Calculated properties

[r2SCAN meta-GGA] SnAuNa [Pnma, #62]: volume = 23.3 Å³ per atom [lab value: volume 22.83 Å³/atom (diffraction)]
[r2SCAN meta-GGA] Ni3CoCrB5 [Amm2, #38]: volume = 7.9 Å³ per atom
[r2SCAN+rVV10] Tl4(CO3)Cl2 [Amm2]: volume = 22.3 Å³ per atom
[DFT (PBE)] MgRh6As4 [P-6m2]: volume = 15.5 Å³ per atom [lab value: volume 15.03 Å³/atom (diffraction)]